First-principles data

hexagonal CuSc₃SiS₇ (P6₃); r²SCANh; enthalpy of formation: -1.55 eV atom⁻¹
Hg3F7 (C2/m); DFT (r2SCAN); enthalpy of formation: -1.43 eV atom⁻¹
triclinic Na₅W₁₄O₄₄ (P1̄); DFT (r2SCAN); enthalpy of formation: -2.32 eV atom⁻¹
trigonal Li₇Bi₂S₃Br₇ (P3m1); r²SCAN+D4; enthalpy of formation: -1.37 eV atom⁻¹
orthorhombic TlBiHf₂O₆ (Pmc2₁); DFT (r2SCAN); enthalpy of formation: -2.67 eV atom⁻¹
Cs2IrCl6 (I4/mmm); DFT (r2SCAN); enthalpy of formation: -1.49 eV atom⁻¹
tetragonal GdPd₂P₂ (I4/mmm); DFT (r2SCAN); enthalpy of formation: -1.02 eV atom⁻¹
tetragonal Th₈UP (I4/mmm); DFT (r2SCAN); enthalpy of formation: -0.08 eV atom⁻¹
thiospinel Co₂FeS₄; DFT (r2SCAN); enthalpy of formation: -0.53 eV atom⁻¹
zabuyelite (Li₂CO₃) (C2/c); DFT-PBE; enthalpy of formation: -1.91 eV atom⁻¹ [experiment: formation enthalpy -289.7 kcal/mol (298 K)]
GeH3Cl (Cmc21); rev-vdW-DF2; enthalpy of formation: -0.21 eV atom⁻¹
tetragonal HfTi₄MnSb₂ (I4/mcm); DFT (r2SCAN); enthalpy of formation: -0.38 eV atom⁻¹
rhombohedral NaBiHf₂O₆ (R3); hybrid DFT (HSE06); enthalpy of formation: -2.68 eV atom⁻¹
rhombohedral HfOS (R3̄m); r²SCAN+rVV10; enthalpy of formation: -2.78 eV atom⁻¹
Li3YBr6 (C2/m); r²SCAN+rVV10; enthalpy of formation: -1.89 eV atom⁻¹
cubic Ba₂GeMoO₆ (Fm3̄m); r²SCAN+U; enthalpy of formation: -2.52 eV atom⁻¹
Zn4FeScO7 (P3m1); r²SCAN+U; enthalpy of formation: -2.11 eV atom⁻¹
rhombohedral CuAu₃S₂ (R3̄m); DFT (r2SCAN); enthalpy of formation: -0.12 eV atom⁻¹
quartz-type GaPO₄; hybrid DFT (HSE06); enthalpy of formation: -2.25 eV atom⁻¹ [experiment: formation enthalpy -1413 kJ/mol (trigonal)]
orthorhombic SrBiO₂Br (Cmmm); r²SCAN+rVV10; enthalpy of formation: -2.16 eV atom⁻¹
rhombohedral SrSiF₆ (R3̄); DFT (r2SCAN); enthalpy of formation: -3.78 eV atom⁻¹
orthorhombic Nb₃Mn₂FeB₃ (Cmcm); DFT (r2SCAN); enthalpy of formation: -0.53 eV atom⁻¹
LiMnO2 (Pmmn); r²SCANh; enthalpy of formation: -2.21 eV atom⁻¹ [experiment: formation enthalpy -839.4 kJ/mol, or -2.175 eV/atom (powder, 300 K)]
cubic Ba₂CuTcO₆ (Fm3̄m); DFT (r2SCAN); enthalpy of formation: -2.10 eV atom⁻¹
NaZnSb (P4/nmm); DFT (r2SCAN); enthalpy of formation: -0.41 eV atom⁻¹
Co2F3 (C2/c); r²SCAN+U; enthalpy of formation: -1.71 eV atom⁻¹
SrRh6As4 (P-6m2); DFT (r2SCAN); enthalpy of formation: -0.68 eV atom⁻¹
tetragonal Sr₂MnHfO₆ (I4/m); r²SCAN+U; enthalpy of formation: -3.15 eV atom⁻¹
trigonal TiVCP (P3̄m1); DFT (r2SCAN); enthalpy of formation: -0.97 eV atom⁻¹
tetragonal LaScSb (I4/mmm); DFT (r2SCAN); enthalpy of formation: -1.04 eV atom⁻¹
tetragonal Li₂BaNiO₄ (I4̄2m); r²SCAN+U; enthalpy of formation: -1.74 eV atom⁻¹
IrTeCl (Pmmn), no spin; r²SCAN+rVV10; enthalpy of formation: -0.45 eV atom⁻¹